Simulation summary

Cs2NaBiCl6 [Fm-3m] (on the r2SCAN+rVV10 structure) was studied in HISS, where its calculated minimum direct band gap equals 5.30 eV.
Experimentally, NaV2O5 (Pmmn) has a volume of 12.25 Å³/atom (295 K, diffraction). Within revPBE, NaV2O5 [Pmmn] is found to have a volume of 13.8 Å3/atom.
A15 V3Ga was studied in optB86b-vdW, where its net spin moment equals 0.00 μ_B/atom.
KCu4AsS4 [P2_1] was studied in revPBE (remark: it relaxed far from the starting structure), where its calculated minimum direct band gap equals 1.36 eV.
LiSn2As2 [R-3m] was studied in r²SCAN+rVV10, where its volume equals 23.3 Å3/atom.
As measured, CsPb2Br5 (I4/mcm) has a bulk modulus of 11.5 GPa (tetragonal layered, high-pressure diffraction). Within BLYP, Reuss's bound, as under hydrostatic pressure, tetragonal CsPb2Br5 is found to have a bulk elastic modulus of 7 GPa.
Experiment gives OsSe2 (Pa-3) a formation enthalpy of -120.1 kJ/mol (298.15 K). Within SCAN, OsSe2 [Pa-3] is found to have a heat of formation of -0.20 eV/atom.
Measurements on NiTe2 (P-3m1) find a formation enthalpy of -21 kcal/mol (298 K). 1T-NiTe2 [P-3m1] was studied in HSE06+D3 (remark: D3 may have made this false), where its heat of formation equals -0.37 eV/atom.
Within rVV10, BaV6O11 [P63/mmc] is found to have a heat of formation of -2.64 eV/atom.
Within BLYP, KPb2Cl5 [P2_1/c] (remark: without LO-TO splitting) is found to have a highest-frequency Γ mode without LO–TO splitting of 209 1/cm.
In the lab, Hf (P63/mmc) shows a cohesive energy of 148.5 kcal/mol (298 K). α-Hf was studied in r2SCAN meta-GGA, where its atomisation energy per atom equals 6.36 eV/atom.
Experiment gives AlAs (F-43m) a = 5.662 Å. AlAs was studied in r2SCAN meta-GGA, where its a-axis length equals 5.676 Å.
Experimentally, Cs2AgInCl6 (Fm-3m) has a = 10.481 Å (cubic double perovskite (elpasolite), powder XRD). Cs2AgInCl6 double perovskite was studied in r²SCAN+D4, where its a-axis length equals 10.473 Å.
In the lab, Bi4GeTe7 (P-3m1) shows a = 4.36, c = 23.92 Å (powder XRD). Bi4GeTe7 [P-3m1] was studied in MS2, where its a-axis length equals 4.334 Å and its lattice parameter c equals 24.003 Å.
As measured, TlCr5Se8 (C2/m) has a = 18.699, b = 3.594, c = 8.942 Å (diffraction, on the paper's own axes). Within PBE+D3, TlCr5Se8 [C2/m] (remark: D3 may have made this false) is found to have an a-axis length of 18.390 Å, a cell length b of 3.653 Å, a lattice parameter c of 9.023 Å and a crystallographic angle β of 104.07 deg.
Measurements on WO3 (P21/c) find a smallest direct gap of 3.5 eV (direct optical gap, photoelectrochemical). monoclinic WO3 [P2_1/c] was studied in BLYP, where its calculated minimum direct band gap equals 1.38 eV.
In experiments on Sm2Mn3Sb4S12 (C2/m), the volume is 22.05 Å³/atom (293 K, diffraction). Sm2Mn3Sb4S12 [C2/m] was studied in rVV10, where its volume equals 22.5 Å3/atom.
Experimentally, TeO2 (P41212) has a volume of 14.70 Å³/atom (diffraction). Within rev-vdW-DF2, α-TeO2 [P41212] is found to have a volume of 14.8 Å3/atom.
pyrochlore Y2Ti2O7 was studied in r²SCAN+D4, where its highest Γ-point phonon frequency including LO-TO splitting equals 791 1/cm.
In experiments on Zr2InC (P63/mmc), a = 3.349 Å (powder, X-ray diffraction). Within vdW-DF2, Zr2InC MAX phase is found to have an a-axis length of 3.438 Å and a lattice parameter c of 15.336 Å.
Experimentally, CaMoO4 (I41/a) has a refractive index of 1.97 (powellite, at 589 nm, single listed index) and a size of the birefringence of 0.011 (powellite, at 589 nm). powellite (CaMoO4) (r2SCAN-optimized structure) was studied in r²SCAN with independent particles and HSE06's gap, at 589 nm, where its index of refraction equals 2.11 and its optical anisotropy Δn equals 0.0662.
As measured, AlO(OH) (Pmn21) has a volume of 7.05 Å³/atom (diffraction). AlO(OH) [Pmn21] was studied in HSE06 hybrid DFT, where its volume equals 7.0 Å3/atom.
As measured, Cs3Cu2I5 (Pnma) has an optical gap of 4.1 eV (300 K, lowest peak of the photoluminescence excitation spectrum). Cs3Cu2I5 [Pnma] was studied in HSEsol, where its calculated VBM–CBM gap equals 3.76 eV.
La2O2(SO4) [C2/c] was studied in HSE06 hybrid DFT, where its volume equals 13.8 Å3/atom.